RbH3P2O6 (P-1) | HSE06 | calculated band-gap energy 7.49 eV
Ca2Ge3O8 (C2/m) | HSE06 | calculated band-gap energy 5.09 eV
V2Zn4O9 (P21) | r2SCAN | calculated band-gap energy 2.72 eV
Rb2SnAs2 (Ibam) | TASK | calculated band-gap energy 2.03 eV
fluorite-type SrCl2 (Fm-3m) | HSE06 | calculated band-gap energy 6.65 eV; vs experiment: band gap 7.5 eV (Cl K and L2)
ZrGeTe4 (Cmc21) | HSE06 | calculated band-gap energy 0.66 eV; vs experiment: band gap 0.5 eV (photoresponse onset)
Sn3BaO4 (P-62c) | G0W0 with spin-orbit coupling | calculated band-gap energy 3.10 eV
Ag4SiO4 (P42/n) | HSEsol | calculated band-gap energy 1.97 eV
NbBa5N5 (Pbcm) | HSE06 | calculated band-gap energy 1.91 eV
Ba2AsCl (R-3m) | HSEsol | calculated band-gap energy 1.68 eV
SrCaO2 (P4/mmm) | HSE06 | calculated band-gap energy 4.94 eV
TaSbO4 (Pnna) | HSE06+D3 | calculated band-gap energy 4.14 eV; vs experiment: TaSbO4 (Pna21): band gap 3.7 eV (powder, diffuse reflectance)
sulvanite Cu3NbS4 (P-43m) | DD-r2SCANH with spin-orbit coupling | calculated band-gap energy 2.87 eV
GeTe2 (I-42d) | HSE06 | calculated band-gap energy 0.79 eV; vs experiment: GeTe2 (amorphous): optical gap 0.85 eV (film, as-deposited, 100 nm thick, Tauc plot)
wolframite-type ScNbO4 (P2/c), start: r²SCAN | GW (G0W0@r2SCAN) | calculated band-gap energy 5.48 eV; vs experiment: optical gap 4.8 eV (from a fit with excitons, not a Tauc plot, at room temperature, by diffuse reflectance, on a powder)
Ni3ScSi2 (C2/m) | r2SCAN | calculated band-gap energy 0.00 eV
Sc4Y3LaO12 (Pm) | DD-r2SCANH with spin-orbit coupling | calculated band-gap energy 7.06 eV
fluorite CdF2 (Fm-3m) | DD-RSH-CAM with spin-orbit coupling | calculated band-gap energy 8.34 eV; vs experiment: band gap 8.0 eV (cubic fluorite)
marshite (CuI) | DD-r2SCANH with spin-orbit coupling | calculated band-gap energy 2.91 eV; vs experiment: band gap 2.94 eV (300 K, direct)
Rh6NdSb4 (P-6m2) | r2SCAN+rVV10 (remark: 4f levels left out) | calculated band-gap energy 0.00 eV
Mo2O3 (R-3c) | r2SCAN+rVV10 | calculated band-gap energy 0.00 eV
(C6H16O2N4)F2 (P21/c) | HSE06+D3 | calculated band-gap energy 5.01 eV
Ga4In2O9 (C2/m) | an optimally tuned hybrid with spin-orbit coupling | calculated band-gap energy 4.60 eV
TiPb2O4 (P42/mbc) | HSE06 | calculated band-gap energy 2.64 eV
Cd2HgMgS4 (Pmn21) | HSE06 | calculated band-gap energy 2.31 eV
ordered Hg0.2Cd0.8Te (I-4) | HSE06 | calculated band-gap energy 1.24 eV; vs experiment: Hg0.2Cd0.8Te (alloy, F-43m): band gap 1.05 eV (300 K, optical transmission)
ZrHfSrBaO6 (F-43m) | PBE0 | calculated band-gap energy 5.77 eV
ZrY2O5 (P21/c) | HSE06 | calculated band-gap energy 5.53 eV
LiSnP (R-3m) | HSE06 | calculated band-gap energy 0.00 eV
Ni4YGe2 (Pnma) | r2SCAN | calculated band-gap energy 0.00 eV
zincblende BeSe (F-43m) | DD-RSH-CAM with spin-orbit coupling | calculated band-gap energy 3.83 eV; vs experiment: band gap 4.2 eV
Ca3V2O8 (C2/m) | GW (G0W0@r2SCAN) | calculated band-gap energy 6.03 eV; vs experiment: Ca3V2O8 (R3c): optical gap 3.5 eV (fundamental absorption boundary, optical absorption)